{"compound": "chalcopyrite copper gallium ditelluride", "system": "(001)-plane biaxial strain: +0.8%", "method": "PBE0", "calculated smallest direct gap [eV]": 1.691, "lab value": "unstrained CuGaTe2 (I-42d): band gap = 1.2 eV"}
{"compound": "PbAl2SnO6", "space_group": "R3", "method": "SCAN", "calculated smallest direct gap [eV]": 2.627}